Crystal	Space group	System	Functional	Remark	Result	observed
β-Al2TiO5	Cmcm	+2.4% biaxial strain in the (001) plane	HSE06 hybrid DFT	-	calculated min. direct gap 4.829 eV	-
CuFe$_{4}$Hf$_{5}$	#123	-	PET-OMat-S (machine-learned potential)	-	elastic tensor component C$_{44}$ 59.56 GPa; Voigt-Reuss-Hill Poisson ratio ν$_{VRH}$ 0.304; longitudinal acoustic velocity (polycrystalline average) 4.414 km/s; polycrystalline shear wave velocity 2.342 km/s; Θ$_{D}$ (elastic) 311.1 K	-
NbWCu2Rh2	Imm2	-	r2SCAN meta-GGA	-	V/N 14.1 Å3/atom	-
CaNiO2	P4/mmm	-	r2SCAN meta-GGA	doubtful: two programs disagree under PBEsol	R at 589 nm 17.62 %; refractive index n (λ = 589 nm) 1.901; k at 589 nm 0.903	-
Bi$_{2}$S$_{2}$Se	#160	-	HSE06+D3(BJ)	-	V/N 25.5 Å3/atom	-
Sb2S3	P21/m	-	r²SCAN+D3(BJ)	-	V/N 25.0 Å3/atom	Sb2S3 (Pnma): volume 24.25 Å³/atom (173 K, diffraction)
K$_{3}$AsP$_{2}$	#15	-0.8% [100] uniaxial strain	optPBE-vdW	-	V/N 33.5 Å3/atom	-
SnPtO4	Cmmm	-1.5% biaxial strain in the (100) plane	SevenNet-l3i5 (machine-learned potential)	-	V/N 11.7 Å3/atom	-
Li$_{3}$Cu$_{2}$Au$_{4}$	#12	-	SOGGA	-	density of electronic states g(E) within roughly 0.2 eV on either side of the Fermi level 0.251 states/eV per atom	-
Cu$_{4}$O$_{3}$	#141	+1.5% axial strain along [100] at fixed cross-section	MACE-MPA-0 (machine-learned potential)	-	total energy per atom referenced to zero strain 1.222 meV/atom; uniaxial tensile stress (negative in compression) 2.093 GPa	-
ordered In$_{0.5}$Ga$_{0.5}$Bi	#43	-	DFT (PBEsol)	-	V/N 34.5 Å3/atom	-
LaYAl2O6	P4/mmm	-	r2SCAN meta-GGA	-	V/N 10.4 Å3/atom	-
ordered In$_{0.25}$Ga$_{0.75}$P$_{0.75}$Sb$_{0.25}$	#156	-	PET-OMAD-S (machine-learned potential)	-	heat of formation -0.23 eV/atom	-
Ni$_{2}$Se$_{3}$	#166	-	TM	-	density of electronic states g(E) within roughly 0.2 eV on either side of the Fermi level 0.632 states/eV per atom	-
ordered Cd$_{0.75}$Hg$_{0.25}$Se$_{0.25}$S$_{0.75}$	#44	-	r2SCAN meta-GGA	-	V/N 26.5 Å3/atom	-
C$_{3}$H$_{5}$NSe$_{2}$	#2	with the lattice vectors of C$_{3}$H$_{5}$NS$_{2}$	OFR2	-	calculated min. direct gap 2.168 eV	-
RuZr$_{6}$Si$_{2}$	#189	-	HSE06 hybrid DFT	-	density of electronic states g(E) within roughly 0.2 eV on either side of the Fermi level 0.853 states/eV per atom; G$_{VRH}$ 57.82 GPa; polycrystalline Young's modulus (Hill) 151.2 GPa; elastic tensor component C$_{11}$ 212.8 GPa; elastic tensor component C$_{12}$ 80.95 GPa; elastic tensor component C$_{13}$ 107.8 GPa	-
Cu$_{3}$FeC$_{6}$N$_{6}$	#162	-	vdW-DF2	-	magnetic moment 0.06 μB/atom	-
NaNdO2	R-3m	at 9 GPa	optPBE-vdW	doubtful: the cells may be in different spin or electronic states, so their differences needn't come from the stated change	highest spin magnetic moment among all atomic sites 2.828 μ_B	-
ordered SnSe$_{0.5}$Te$_{0.5}$	-	nanosheet, biaxially strained in plane by +2%	GW (G0W0 from r²SCAN)	-	calculated min. direct gap 1.927 eV	-
Zn2HgSe2Te	Cm	-	DFT (PBEsol)	doubtful: the gap is so narrow that the bands may be inverted	electron band mass 0.04 m0	-
Pb$_{7}$Si$_{2}$C$_{3}$	#8	-	DFT (PBEsol)	-	heat of formation 1.01 eV/atom	-
Mg2HgZn2Te5	R3m	-	DFT-LDA	-	electron band mass 0.07 m0	-
HfCSi$_{2}$O$_{8}$	#143	-	rSCAN	doubtful: it includes the strain energy of another functional's geometry	heat of formation -2.54 eV/atom	-